MgCd2In2 [I4/mmm] by DFT-r2SCAN → formation energy per atom -0.03 eV/atom
AgO [R-3] by DFT-r2SCAN → cell volume per atom 13.1 Å³/atom [experiment: AgO (C2/c): volume = 13.33 Å³/atom (diffraction)]
LuUO4 [I4/mcm] by DFT-r2SCAN → cell volume per atom 12.5 Å³/atom
BaCrSi2O6 [I4/mmm] by r²SCAN+U → largest atom-resolved magnetic moment 2.88 μB, saturation magnetisation μ_0M_s 0.00 T, magnetic energy difference ΔE = E_other − E_FM (lowest-energy other order) -186.9 meV per magnetic atom
PbCl2 [Fm-3m] by DFT-HSE06 → calculated band gap 4.39 eV [experiment: PbCl2 (orthorhombic, Pnma): band gap = 4.88 eV (298 K)]
Li2RuNbO6 [R3] by DFT-r2SCAN → largest atom-resolved magnetic moment 1.44 μB, saturation magnetisation μ_0M_s 0.00 T, magnetic energy difference ΔE = E_other − E_FM (lowest-energy other order) -48 meV per magnetic atom
Li2PdTl [I4/mmm] by DFT-r2SCAN → formation energy per atom -0.35 eV/atom
CaMg2MnH8 [P-3m1] by DFT-r2SCAN (remark: the magnetic order is undecided) → largest atom-resolved magnetic moment 0.74 μB, saturation magnetisation μ_0M_s 0.00 T, magnetic energy difference ΔE = E_other − E_FM (lowest-energy other order) -1 meV per magnetic atom
TiHgB [P63/mmc] by DFT-r2SCAN → elastic shear modulus 65 GPa, Young's modulus 167 GPa
Mn2VF6 [P4_2/mnm] by DFT-r2SCAN → D_calc 3.94 g/cm³, E_coh 4.76 eV/atom
RhPS [Pmn2_1] by DFT-r2SCAN → cell volume per atom 15.5 Å³/atom
NaNiRuF6 [P312] by r²SCAN+rVV10 → magnetization M 0.00 Bohr magnetons per atom
Co2Ga2Se2S3 [C2] by DFT-r2SCAN → largest atom-resolved magnetic moment 2.24 μB, saturation magnetisation μ_0M_s 0.00 T, magnetic energy difference ΔE = E_other − E_FM (lowest-energy other order) -107 meV per magnetic atom
SrCd2As2 [P-3m1] by DFT-r2SCAN → bulk modulus B 53 GPa
Nb2As [P6_3/mmc] by DFT-PBE → D_calc 7.98 g/cm³, E_coh 5.84 eV/atom, density of states at the Fermi level 1.13 per eV per atom
NiWN2 [P63/mmc] by DFT-HSE06 → calculated E_g^dir 0.26 eV
LiCo2RhO6 [R3] by DFT-r2SCAN → largest atom-resolved magnetic moment 0.43 μB, saturation magnetisation μ_0M_s 0.26 T, abs(P(E_F)) 100 %, magnetic energy difference ΔE = E_other − E_FM (lowest-energy other order) 9 meV per magnetic atom
LiMnO2 [C2/c] by DFT-r2SCAN → cell volume per atom 9.1 Å³/atom [experiment: LiMnO2 (Pmmn): volume = 9.17 Å³/atom (diffraction)]
LiAlTe2 [I-42d] by HSEsol → magnetization M 0.00 Bohr magnetons per atom
PaUTi [P-6m2] by DFT-r2SCAN → D_calc 14.34 g/cm³, decomposition energy ΔE_d (compound minus competing phases) 31 meV/atom, E_coh 5.53 eV/atom, density of states at the Fermi level 0.67 per eV per atom
MgIn2SnSb4 [I-4] by DFT-r2SCAN → cell volume per atom 34.9 Å³/atom
D011 NiAl3 by DFT-r2SCAN → magnetization M 0.00 Bohr magnetons per atom
Na3PO4 [P-42_1c] by DFT-r2SCAN → cell volume per atom 12.0 Å³/atom
BiNiO(AsO4) [P-1] by DFT-PBE → largest atom-resolved magnetic moment 1.55 μB, saturation magnetisation μ_0M_s 0.00 T, magnetic energy difference ΔE = E_other − E_FM (lowest-energy other order) -14 meV per magnetic atom